- WCrSi4 (C2/m, #12): SevenNet-l3i5 (machine-learned potential) Voigt–Reuss–Hill shear modulus 82.51 GPa, aggregate Young's modulus Y (VRH) 218.8 GPa, ν_H 0.326, longitudinal sound speed in the polycrystalline material 6.563 km/s, aggregate shear-wave velocity V_S 3.338 km/s, elastic-constant Debye temperature T_D 473.5 K
- La3YGe2I4 (Pm, #6): PBE+D3(BJ) Voigt–Reuss–Hill shear modulus 14.39 GPa, aggregate Young's modulus Y (VRH) 36.19 GPa, highest phonon frequency at q = 0 for the cell used in the calculation 187.5 cm-1, ΔE_mix vs. R-3m La2GeI2 and R-3m Y2GeI2 5.731 meV per atom, ν_H 0.257
- Al2S3 (R-3c, #167): PBEsol Voigt–Reuss–Hill shear modulus 56.23 GPa, aggregate Young's modulus Y (VRH) 142.7 GPa, elastic tensor component C11 183.4 GPa, elastic tensor component C12 70.47 GPa, elastic tensor component C13 58.05 GPa, elastic tensor component C33 185.2 GPa
- HfZrGeTiO8 (I-4, #82): MACE-MPA-0+D3(BJ) (machine-learned potential) Voigt–Reuss–Hill shear modulus 83.40 GPa, aggregate Young's modulus Y (VRH) 222.7 GPa, elastic tensor component C11 407.3 GPa, elastic tensor component C12 127.6 GPa, elastic tensor component C13 138.2 GPa, elastic tensor component C33 403.1 GPa
- ordered AgBr0.75Cl0.25 (Pm-3m, #221): PET-OMAD-S (machine-learned potential) Voigt–Reuss–Hill shear modulus 9.18 GPa, aggregate Young's modulus Y (VRH) 25.97 GPa, ΔE_mix vs. Fm-3m AgBr and Fm-3m AgCl 3.915 meV per atom, ν_H 0.415, longitudinal sound speed in the polycrystalline material 3.094 km/s, aggregate shear-wave velocity V_S 1.179 km/s
- InGaAlAs3 (Imm2, #44): MACE-MPA-0 (machine-learned potential) Voigt–Reuss–Hill shear modulus 26.68 GPa, aggregate Young's modulus Y (VRH) 70.00 GPa
- GaAl4As3Sb2 (R3m, #160): MACE-MPA-0 (machine-learned potential) Voigt–Reuss–Hill shear modulus 27.21 GPa, aggregate Young's modulus Y (VRH) 71.14 GPa, elastic tensor component C11 102.5 GPa, elastic tensor component C12 41.36 GPa, elastic tensor component C13 37.90 GPa, elastic tensor component C33 114.8 GPa
- diamond (C): PBEsol Voigt–Reuss–Hill shear modulus 529.6 GPa, aggregate Young's modulus Y (VRH) 1143 GPa, elastic tensor component C11 1074 GPa, elastic tensor component C12 141.3 GPa, elastic tensor component C44 576.5 GPa, ν_H 0.079 [experimental value: shear modulus = 533.4 GPa (diamond, isotropic average), Young's modulus = 1000 GPa (diamond), C11 = 1079 GPa (cubic, single crystal), C12 = 125.2 GPa (diamond), C44 = 576 GPa (diamond, single crystal, 298 K, adiabatic), Poisson's ratio = 0.07 (diamond, indenter)]
- SrPb2Al3Ge3H3 (R3, #146): PET-MAD-S 1.6 (machine-learned potential) Voigt–Reuss–Hill shear modulus 25.47 GPa, aggregate Young's modulus Y (VRH) 62.80 GPa, highest phonon frequency at q = 0 for the cell used in the calculation 1432 cm-1, ν_H 0.233, longitudinal sound speed in the polycrystalline material 3.618 km/s, aggregate shear-wave velocity V_S 2.135 km/s
- cubic BaSnO3 (Pm-3m): MACE-MPA-0 (machine-learned potential) Voigt–Reuss–Hill shear modulus 82.99 GPa, aggregate Young's modulus Y (VRH) 206.1 GPa, elastic tensor component C11 246.6 GPa, elastic tensor component C12 76.02 GPa, elastic tensor component C44 81.50 GPa, ν_H 0.241 [experimental value: shear modulus = 99.9 GPa (ceramic, 298 K, 95% dense), Young's modulus = 244 GPa (cubic, ceramic), Poisson's ratio = 0.22 (ceramic, 298 K, 95% dense, derived from measured E and G)]
- ordered Cd0.5Zn0.5O (R3m, #160): PBEsol (remark: doubtful) Voigt–Reuss–Hill shear modulus 23.33 GPa, aggregate Young's modulus Y (VRH) 65.66 GPa, elastic tensor component C11 151.2 GPa, elastic tensor component C12 90.39 GPa, elastic tensor component C13 94.50 GPa, elastic tensor component C33 212.6 GPa
- In2Ga2P2SbAs (Pm, #6): PBEsol Voigt–Reuss–Hill shear modulus 32.51 GPa, aggregate Young's modulus Y (VRH) 83.05 GPa, highest phonon frequency at q = 0 for the cell used in the calculation 351.9 cm-1, ΔE_mix vs. Pmc21 InGaPSb and Pmc21 InGaPAs 11.09 meV per atom, ν_H 0.277, empirically predicted hardness H_V 4.909 GPa
- Al3GaSbAs3 (R3m): PET-OMat-S (machine-learned potential) Voigt–Reuss–Hill shear modulus 36.14 GPa, aggregate Young's modulus Y (VRH) 90.12 GPa, highest phonon frequency at q = 0 for the cell used in the calculation 357.4 cm-1, ΔE_mix vs. P-43m Al4SbAs3 and P-43m Ga4SbAs3 0.727 meV per atom, ν_H 0.247, empirically predicted hardness H_V 5.457 GPa
- ZrTiP2Cl2 (Pm, #6): rVV10 Voigt–Reuss–Hill shear modulus 19.00 GPa, aggregate Young's modulus Y (VRH) 47.81 GPa, ν_H 0.258
- HfTi2N3 (I4/mmm, #139): MACE-MPA-0 (machine-learned potential) Voigt–Reuss–Hill shear modulus 142.6 GPa, aggregate Young's modulus Y (VRH) 361.2 GPa, elastic tensor component C11 471.7 GPa, elastic tensor component C12 193.6 GPa, elastic tensor component C13 144.3 GPa, elastic tensor component C33 419.2 GPa
- ZrTa4C5 (Immm, #71): PET-OMAD-S (machine-learned potential) Voigt–Reuss–Hill shear modulus 155.5 GPa, aggregate Young's modulus Y (VRH) 395.3 GPa [experimental value: Ta0.8Zr0.2C (alloy, Fm-3m): Young's modulus = 520 GPa (nanoindentation); ZrTa4C5 (Fm-3m): shear modulus = 178 GPa (298 K, about 91% dense)]
- Mn3Co (Pm-3m, #221): MEAM (force field) Voigt–Reuss–Hill shear modulus 46.95 GPa, aggregate Young's modulus Y (VRH) 128.0 GPa, highest phonon frequency at q = 0 for the cell used in the calculation 216.3 cm-1, enthalpy of mixing ΔH_mix with respect to pure Fm-3m manganese and Fm-3m cobalt -57.89 meV per atom, ν_H 0.363, longitudinal sound speed in the polycrystalline material 5.288 km/s
- In2GaAlAsP3 (Cm): GFN1-xTB (tight binding) Voigt–Reuss–Hill shear modulus 28.77 GPa, aggregate Young's modulus Y (VRH) 75.63 GPa, ν_H 0.315, empirically predicted hardness H_V 4.344 GPa, longitudinal sound speed in the polycrystalline material 4.960 km/s, aggregate shear-wave velocity V_S 2.580 km/s
- TiNbO4 (Imm2, #44): MACE-MPA-0 (machine-learned potential) Voigt–Reuss–Hill shear modulus 17.79 GPa, aggregate Young's modulus Y (VRH) 49.84 GPa, ν_H 0.401
- TaNbMo2Ir4Si4 (Pm, #6): SevenNet-l3i5 (machine-learned potential) Voigt–Reuss–Hill shear modulus 61.00 GPa, aggregate Young's modulus Y (VRH) 167.8 GPa, highest phonon frequency at q = 0 for the cell used in the calculation 422.9 cm-1, ΔE_mix vs. Pmc21 TaMoIr2Si2 and Pmc21 NbMoIr2Si2 -0.375 meV per atom, ν_H 0.376, longitudinal sound speed in the polycrystalline material 4.929 km/s
- InGaS3 (R3c, #161): PBE Voigt–Reuss–Hill shear modulus 21.68 GPa, aggregate Young's modulus Y (VRH) 59.33 GPa, elastic tensor component C11 123.2 GPa, elastic tensor component C12 72.95 GPa, elastic tensor component C13 43.72 GPa, elastic tensor component C33 114.9 GPa
- Ga3ScAl2N6 (P31m, #157): MACE-MPA-0+D3(BJ) (machine-learned potential) Voigt–Reuss–Hill shear modulus 89.70 GPa, aggregate Young's modulus Y (VRH) 228.7 GPa, elastic tensor component C11 309.9 GPa, elastic tensor component C12 135.1 GPa, elastic tensor component C13 85.45 GPa, elastic tensor component C33 297.1 GPa
- W6Mo (R-3, #148): MACE-MPA-0 (machine-learned potential) Voigt–Reuss–Hill shear modulus 147.1 GPa, aggregate Young's modulus Y (VRH) 388.2 GPa, elastic tensor component C11 548.1 GPa, elastic tensor component C12 256.2 GPa, elastic tensor component C13 268.8 GPa, elastic tensor component C33 541.1 GPa
- Li2AlInW4O16 (C2, #5): PET-OMat-S (machine-learned potential) Voigt–Reuss–Hill shear modulus 60.92 GPa, aggregate Young's modulus Y (VRH) 156.6 GPa, highest phonon frequency at q = 0 for the cell used in the calculation 872.9 cm-1, ΔE_mix vs. P2 LiAlW2O8 and P2 LiInW2O8 13.96 meV per atom